OsPb (space group P213)
functional: GGA-PBE
remark: without LO-TO splitting
highest Γ-point phonon frequency: 171 cm-1

Hg4SeTe3 (space group R3m)
functional: PET-MAD-S 1.6+D3(BJ) (machine-learned potential)
Voigt–Reuss–Hill shear modulus: 10.07 GPa
isotropic Young's modulus in the Voigt–Reuss–Hill (VRH) scheme: 27.99 GPa
elastic constant C11: 61.44 GPa
elastic constant C12: 34.70 GPa
elastic constant C13: 29.63 GPa
elastic constant C33: 69.86 GPa

cubic ThO2, +3.6% shear strain between [001] and [110]
functional: HSEsol
calculated E_gap: 6.0 eV
measured: unstrained ThO2 (Fm-3m): band gap 5.75 eV

mitrofanovite Pt3Te4 (space group R-3m), +1% biaxial strain in the (0001) plane
functional: PBE+D3(BJ)
unit-cell parameter a: 4.042 Å
unit-cell parameter c: 34.41 Å
density: 11.21 g/cm^3
average nearest-neighbour interatomic distance: 2.657 Å
smallest first-neighbour distance of platinum: 2.624 Å
distance from platinum to the furthest atom in its first coordination sphere: 2.735 Å
measured: unstrained Pt3Te4 (trigonal layered mitrofanovite, R-3m): a = 3.99, c = 35.4 Å (single crystal, hexagonal setting, synchrotron X-ray diffraction)

MnFeNi6 (space group P4/mmm), -2.4% biaxial strain in the (110) plane
functional: MEAM (force field)
energy difference ΔE with respect to the unstrained lattice: 14.03 meV atom⁻¹
mean in-plane normal stress in the tension-positive convention: -8.472 GPa

γ-InSe, +0.8% uniaxial strain along [11-20]
functional: PBE+D3(BJ)
cell volume per atom: 29 A^3/atom

Tl6AsSbO6 (space group Cm)
functional: GGA-PBE
cell volume per atom: 23 A^3/atom

Zn2MgSe3 (space group Imm2)
functional: r²SCAN
directionally averaged hole effective mass (harmonic mean): 0.367 m₀

Ba2Co2OS2F2 (space group I4/mmm)
functional: GGA-PBEsol
density: 5.618 g/cm^3
average nearest-neighbour interatomic distance: 2.381 Å
unit-cell parameter a: 4.002 Å
avg. NN distance at the Co site (2 neighbors): 2.001 Å

ordered Zr0.5Ti0.5S2 (space group I-4m2)
functional: r²SCAN
remark: doubtful
N(E) within ~0.2 eV of EF: 0.052 states/eV per atom

Pd5La (space group P6/mmm), +1.5% biaxial strain in the (0001) plane
functional: r²SCAN
out-of-plane strain ε⊥ for the (0001) orientation: -1.381 %

NbZr2O6 (space group I4/mmm), +3.6% biaxial strain in the (110) plane, other dimensions held
functional: GGA-PBEsol
N(E) within ~0.2 eV of EF: 0.564 states/eV per atom
energy difference ΔE with respect to the unstrained lattice: 51.27 meV atom⁻¹
mean in-plane normal stress in the tension-positive convention: 20.16 GPa